## gamma-nickel
DFT (PBEsol) results
elastic tensor component C<sub>12</sub>: 187.3 GPa
elastic tensor component C<sub>44</sub>: 151.6 GPa
maximum local spin moment: 0.662 Bohr magnetons
ν (Hill average): 0.297
polycrystalline longitudinal sound velocity: 6.348 km s⁻¹
speed of sound (shear waves, polycrystal): 3.413 km s⁻¹
lab value: C12 = 150 GPa (10 MHz pulse-echo), C44 = 125 GPa (single crystal, 300 K), ordered moment = 0.6 μB (for Ni, reduced to saturation at 0 K), Poisson's ratio = 0.31 (fcc, 298 K), longitudinal speed of sound = 5.6 km/s (approximate), transverse speed of sound = 3 km/s (polycrystal, 295 K)

## Co (Fm-3m)
DFT (PBE) results
elastic tensor component C<sub>12</sub>: 170.0 GPa
elastic tensor component C<sub>44</sub>: 144.1 GPa
maximum local spin moment: 1.739 Bohr magnetons
lab value: C12 = 160 GPa (298 K), C44 = 92 GPa (298 K); Co (cubic close-packed (fcc), nanocrystalline, Fm-3m): ordered moment = 1.8 μB (film, 21.6 nm, for Co, 300 K, SQUID magnetometry)

## Fe (iron) (Im-3m, no. 229), initial space group Fmmm, No. 69
DFT-LDA results
elastic tensor component C<sub>12</sub>: 200.8 GPa
elastic tensor component C<sub>44</sub>: 150.5 GPa
maximum local spin moment: 1.970 Bohr magnetons
energy relative to the body-centred cubic (bcc) structure: -1.38 meV/atom
lab value: C12 = 135 GPa (single crystal, 293 K), C44 = 116.5 GPa (single crystal, 298 K, adiabatic), ordered moment = 2.2 μB (bcc, for Fe, 0 K, neutron diffraction)